Calculated properties

When SrMnNiGe2 (100) in I-4m2 (4.1 Å thick film) is calculated with GGA-PBEsol, the computed VBM–CBM gap is 0.00 eV.
When an isolated sheet of Mo2ReSSe5 in Cm (1-layer-thick film) is calculated with HSE06+D3(BJ), the computed VBM–CBM gap is 0.00 eV.
When Zr2Se (11-20) in P63/mmc (6.9 Å thick film) is calculated with HSE, the computed VBM–CBM gap is 0.00 eV.
When InAlGaNAs2 in P1 is calculated with HSE, the computed VBM–CBM gap is 0.00 eV.
We ran HSE on HT-TiPtGe (001) in Pnma (7.5 Å thick film) and found that its computed VBM–CBM gap is 0.00 eV.
We ran MS2 on V2MnMo in P4/mmm and found that its computed VBM–CBM gap is 0.00 eV.
We ran DFT-LDA on CoPtNi5 in R3m and found that its computed VBM–CBM gap is 0.00 eV.
As measured, ZnAs2 (monoclinic, P21/c) has a band gap of 1.05 eV (exciton optical spectroscopy). We ran HSEsol on ZnAs2 in P43212 and found that its computed VBM–CBM gap is 1.67 eV.
When Ti6VFe2Pt3N3 in C2/m is calculated with GGA-PBEsol (remark: doubtful: it relaxed to a cell whose proportions differ from the given one's by over 8%), the computed VBM–CBM gap is 0.00 eV.
We ran HSE on TiCo2NiSi2 (010) in P21/m (7.3 Å thick film) and found that its computed VBM–CBM gap is 0.00 eV.
When Bi2SSeTe in Pm is calculated with TASK, the computed VBM–CBM gap is 1.14 eV.
We ran HSE on Ag5Cu (010) in Cm (5.6 Å thick film) and found that its computed VBM–CBM gap is 0.00 eV.
We ran r²SCAN on Cs2UO4 in I4/mmm and found that its computed VBM–CBM gap is 2.06 eV.
When a sheet of MgSb2F8 in C2/m (1 layer) is calculated with HSE06+D3, the computed VBM–CBM gap is 6.56 eV.
Experiment gives PtSe2 (P-3m1) a band gap of 0.2 eV (film, 4 layers, 77 K, scanning tunnelling spectroscopy). When an isolated sheet of sudovikovite (PtSe2) (2 monolayers) is calculated with rev-vdW-DF2 (remark: doubtful), the computed VBM–CBM gap is 0.25 eV.
When the (001) surface of Nb2W8Mo in C2/m (13.7 Å film) is calculated with HSE, the computed VBM–CBM gap is 0.00 eV.
We ran HSE on Hg2Be3Se3Te2 in Cm and found that its computed VBM–CBM gap is 1.23 eV.
When ZrSe in P4/nmm is calculated with HSE, the computed VBM–CBM gap is 0.00 eV.
When Hf6TeS in I222 is calculated with optPBE-vdW, the computed VBM–CBM gap is 0.00 eV.
We ran BEEF-vdW on V9Te7Se in P1 and found that its computed VBM–CBM gap is 0.00 eV.
Experimentally, CoGe (P213) has a band gap of 0 eV (metallic, no gap). We ran PBEsol+DMFT on CoGe in R-3m and found that its computed VBM–CBM gap is 0.00 eV.
Experiment gives bulk AgCl (phase not stated) a band gap of 3.2 eV (50 K). When AgCl (110) in P42/mnm (22.5 Å thick film) is calculated with OFR2 (remark: doubtful: the cells may differ in a second way, such as a distortion that only some of them made, so their differences needn't come from the stated change), the computed VBM–CBM gap is 1.21 eV.
We ran GGA-PBEsol on Sr3PtAlIn2Sn2 in Amm2 and found that its computed VBM–CBM gap is 0.00 eV.
When Ir3CoSi2 in Pmc21 is calculated with HSE, the computed VBM–CBM gap is 0.00 eV.
When La3Cu4In4 in I-43m is calculated with GGA-PBEsol, the computed VBM–CBM gap is 0.00 eV.
We ran HSE on LaIrCoO6 (11-20) in P312 (10.1 Å thick film) (remark: doubtful) and found that its computed VBM–CBM gap is 0.83 eV.
We ran BEEF-vdW on the (101) surface of Ti5AlSb2 in I4/mcm (11.5 Å film) and found that its computed VBM–CBM gap is 0.00 eV.
We ran GAM on Hf2CuAuZn8 in Immm and found that its computed VBM–CBM gap is 0.00 eV.
We ran GGA-PBEsol on Ta4In (100) in C2/m (13.5 Å thick film) and found that its computed VBM–CBM gap is 0.00 eV.
When Sr2PtIn6 (0001) in P-3m1 (12.6 Å thick film) is calculated with HSE, the computed VBM–CBM gap is 0.00 eV.
When Al0.8In0.2N (alloy, P63mc) is measured, the band gap is 4.24 eV (film, along c, 300 K, spectroscopic ellipsometry). We ran MGGAC on InAl4N5 (100) in I-4 (7.1 Å thick film) and found that its computed VBM–CBM gap is 1.21 eV.
When CdHg2Zn2S5 in R3m is calculated with PBEsol+D3(BJ), the computed VBM–CBM gap is 0.43 eV.